First-principles data

According to PBE, rutile-type NiF<sub>2</sub> has a bulk modulus K of 108 GPa. In the lab, it shows a bulk modulus of 119 GPa. At the PET-OMat, Reuss's bound at 300 K, on a structure that the potential relaxed and DFT didn't level, spinel Sn<sub>3</sub>N<sub>4</sub> shows a bulk modulus K of 150 GPa. As measured, it has a bulk modulus of 149 GPa (γ, spinel, equation of state). According to LDA, Reuss's bound, as under hydrostatic pressure, LiN3 (C2/m) has a bulk modulus K of 44 GPa. As measured, it has a bulk modulus of 19.1 GPa (equation of state). At the r2SCAN0 level, Bi12 O20 Si1 (I23, cubic) shows a bulk modulus K of 66 GPa. In the lab, Bi12 O20 Si1 (I23) shows a bulk modulus of 63 GPa (powder, synchrotron X-ray diffraction under pressure). According to r2SCAN+rVV10, Reuss's bound at 300 K, zinc-blende AlSb has a bulk modulus K of 56 GPa. Experiment gives it a bulk modulus of 58.2 GPa (zincblende). According to BEEF-vdW, tetragonal TlInSe<sub>2</sub> (I4/mcm, tetragonal) has a bulk modulus K of 22 GPa. At the revPBE+D3 level, monoclinic ZrO2 (P21/c) shows a bulk modulus K of 152 GPa. In experiments on ZrO2 (P21/c), the bulk modulus is 210 GPa (ZrO2 type, 7-coordinated). At the BLYP level, zinc-blende AlP shows a bulk modulus K of 75 GPa. When it is measured, the bulk modulus is 95 GPa. According to BEEF-vdW, reedmergnerite (NaSi<sub>3</sub>BO<sub>8</sub>) has a bulk modulus K of 76 GPa. In the lab, it shows a bulk modulus of 68.7 GPa (triclinic feldspar, B ordered in T1o, high-pressure powder X-ray diffraction). At the HSE06+D3 level, CuMnO2 (C2/m) shows a bulk modulus K of 135 GPa. Measurements on it find a bulk modulus of 116 GPa (monoclinic distorted delafossite, powder, synchrotron XRD in diamond anvil cell). According to r2SCANh, rutile-type FeF<sub>2</sub> has a bulk modulus K of 113 GPa. Experiment gives it a bulk modulus of 99.6 GPa (rutile, isothermal, converted from adiabatic, ultrasonic). At the PBE level, Cr (Im-3m, cubic) shows a bulk modulus K of 186 GPa. Measurements on it find a bulk modulus of 161.87 GPa (cubic, 298 K).